Calculations on MgSnTa2O8 (Amm2, no. 38) with DFT (PBE) yield a longest Ta–X distance (X = first-shell neighbor) of 2.145 Å.
Calculations on ordered MoSe1.5Te0.5 (P3m1, no. 156) (ε_biax = -0.8% in the (0001) plane) with HSE06@PBE yield a calculated energy gap of 1.15 eV. In the lab, MoSe1.5Te0.5 (alloy, P63/mmc) shows an optical gap of 1.42 eV (1 layer, photoluminescence peak).
Calculations on mawbyite (H2PbFe2As2O10) (ferromagnetic order) with HSEsol yield a calculated energy gap of 2.96 eV.
Calculations on y-YDS with DFT (PBEsol) yield a frequency of the lowest Γ-point optical mode (negative values denote imaginary frequencies) of 105.8 cm-1, an average ε∞ of 3.343 and an orientationally averaged refractive index in the long-wavelength limit of 1.828. Experimentally, Y2Si2O7 (phase not stated) has a refractive index of 1.738 (at 589 nm, middle principal value).